DFT results

| Compound | Space group | System | Theory | Result | experimental value |
|---|---|---|---|---|---|
| Hf2SSe2Te | P3m1 | +0.75% uniaxial strain along [11-20] | r2SCAN+rVV10 | electronic density of states near the Fermi level (within about 0.2 eV) 0.169 states/eV per atom | - |
| Sr2Mn3As2O2 | I-4m2 | - | PBEsol+U | electronic density of states near the Fermi level (within about 0.2 eV) 0.154 states/eV per atom; spin polarisation near the Fermi level -8.36 %; maximum atom-resolved spin moment 4.507 Bohr magnetons | Sr2Mn3As2O2 (I4/mmm): ordered moment 3.4 μB (for Mn, 4 K, neutron powder diffraction) |
| AlSe | Fm-3m | - | r2SCAN | electronic density of states near the Fermi level (within about 0.2 eV) 0.433 states/eV per atom; average v_F 8.692 10⁵ m/s | - |
| Nb4B2SnS | P-6m2 | - | LDA | electronic density of states near the Fermi level (within about 0.2 eV) 0.390 states/eV per atom | - |
| TaCuGe | P4/nmm | - | HSE06 | electronic density of states near the Fermi level (within about 0.2 eV) 0.151 states/eV per atom | - |
| TaPt2 | Immm | +2.4% shear strain between [100] and [010] | r2SCAN | electronic density of states near the Fermi level (within about 0.2 eV) 0.499 states/eV per atom; average v_F 6.325 10⁵ m/s; E_strained − E_unstrained 4.380 meV atom⁻¹; shearing stress 3.714 GPa | - |
| NbZn2Mg | P4/mmm | on the lattice of NbZn2Al | optB88-vdW | electronic density of states near the Fermi level (within about 0.2 eV) 0.434 states/eV per atom; average v_F 4.393 10⁵ m/s | - |
| Nb4TaCN4 | P-6m2 | - | PBEsol | electronic density of states near the Fermi level (within about 0.2 eV) 0.298 states/eV per atom; Voigt–Reuss–Hill shear modulus 207.8 GPa; polycrystalline Young's modulus (Hill) 515.5 GPa; C11 579.4 GPa; C12 226.2 GPa; C13 140.7 GPa | - |